Simulation summary

Y6TeSe5 in C2/m by r2SCAN+rVV10 → shear modulus G 34.9 GPa, modulus of elasticity 91.4 GPa, Poisson's ratio ν 0.31, D_calc 5.95 g cm⁻³, modulus of hydrostatic compression 80.5 GPa, AU 4.2
orthorhombic nickel selenite in Pnma by HSE06 → calculated minimum vertical gap between the valence and conduction bands 4.47 eV
tetragonal TiIr₄Al₃ in I4/mmm by r2SCAN → minimum iridium–aluminum bond distance d_min 2.60 Å, minimum titanium–iridium bond distance d_min 2.65 Å
scheelite-type yttrium chromate(V) by GW (G0W0 from HSE06) → calculated minimum vertical gap between the valence and conduction bands 2.76 eV, QP weight at the VBM 0.75, Z(CBM) 0.76
Zr2Ni3Pt3 in Pmmm by r2SCAN → Im ε_inter at ħω = 0.5 eV 8.5, Im ε_inter at ħω = 0.75 eV 8.3, Im ε_inter at ħω = 1 eV 15, Im ε_inter at ħω = 1.25 eV 28, Im ε_inter at ħω = 1.5 eV 43, Im ε_inter at ħω = 2 eV 41
monoclinic SrCoSb₂ in P2₁/m by r2SCAN+rVV10 → average partial charge on strontium by Bader partitioning 1.38 e, average partial charge on cobalt by Bader partitioning -0.08 e, average partial charge on antimony by Bader partitioning -0.65 e
tetragonal NbRhPd₂ in I4/mmm by r2SCAN → volume 15.0 A^3/atom
hexagonal SrCuAs in P6₃/mmc by HSE06 → calculated minimum vertical gap between the valence and conduction bands 0.89 eV, bandgap calculated with spin–orbit coupling (SOC) 0.50 eV
hexagonal SrLaIn in P6₃/mmc by r2SCAN → La 5d orbital occupancy per atom 2.4, lanthanum 5d band centre (filled states only, Fermi level at zero) -1.33 eV, La 4f orbital occupancy per atom 0.1, lanthanum 4f band centre (filled states only, Fermi level at zero) -0.81 eV, In 5s orbital occupancy per atom 1.3, indium 5s band centre (filled states only, Fermi level at zero) -5.16 eV
trigonal CaMnRuO₆ in P312, Mössbauer hyperfine parameters of 99Ru by r2SCAN → isomeric shift of ruthenium referred to Ru metal 0.28 mm/s, Ru quadrupole coupling constant -0.05 mm/s, principal component of the electric field gradient at the ruthenium site -0.60 ×10²¹ V/m², EFG asymmetry (Ru) 0.00
triclinic AgZn₂WO₆ in P1 by r2SCAN → C45 1.2 GPa, C46 -11.7 GPa, C56 -2.8 GPa
BaMnSb2 in I4/mmm by r2SCAN+rVV10 → volume 30.4 A^3/atom [measured: volume = 31.22 Å³/atom (diffraction)]
Pd6Zn5As in Immm by r2SCAN → mean Bader atomic volume of palladium 16.6 Å³, mean Bader atomic volume of zinc 11.3 Å³, mean Bader atomic volume of arsenic 15.3 Å³
tetragonal Cd₂SnSiAs₄ in I4̄2m by r2SCAN+rVV10 → K0 63 GPa
KNaNbOF5 in Pna21 by r2SCAN → shear modulus G 15.5 GPa, modulus of elasticity 39.7 GPa, Poisson's ratio ν 0.28, D_calc 3.11 g cm⁻³, modulus of hydrostatic compression 29.7 GPa, AU 0.81
monoclinic Sr₂AuP₂ in C2/m by r2SCAN+rVV10 → density of states at the Fermi level 0.044 per eV per atom
orthorhombic K₃PuO₄ in Cmmm by r2SCAN → CBM effective mass 49.00 m0
Rb3Ce2YSe6 in C2/m by r2SCAN+rVV10 shifted to the HSE06 gap → refractive index n for 589 nm light polarised normal to (001) 2.05, refractive index along the b axis at 589 nm 2.15, refractive index at 589 nm for light polarized along a 2.15
triclinic NaTl₂CuF₈ in P1̄ by r2SCAN+U → density of states at the Fermi level 0.11 per eV per atom
triclinic Ag₅Zn₂In₂ in P1̄ by r2SCAN → In quadrupolar coupling magnitude 53.5 MHz, highest-frequency In NQR line 8.47 MHz
Sr2CoN2 in C2/m by r2SCAN → K0 62 GPa
TlPb2BrF4 in P4/mmm by r2SCAN + SOC → spin splitting of the valence band 0.00 meV, linear spin-splitting coefficient for holes 0.00 eV Å, conduction-band spin splitting 0.00 meV, conduction-band spin-splitting constant α 0.00 eV Å
hexagonal Zr₆PtSb₂ in P6̄2m by r2SCAN → reflectance at 450 nm 47 %, reflectance at 550 nm 55 %, reflectance at 633 nm 54 %, reflectance at 650 nm 54 %
monoclinic KTlFeCl₅ in C2/c by r2SCAN+U+rVV10 → valence-band hole effective mass at an angle of 19° to the reciprocal axis a* 1.8 m0, hole effective mass along [010] 8.8 m0, hole effective mass at 19 degrees from the crystallographic c direction 29 m0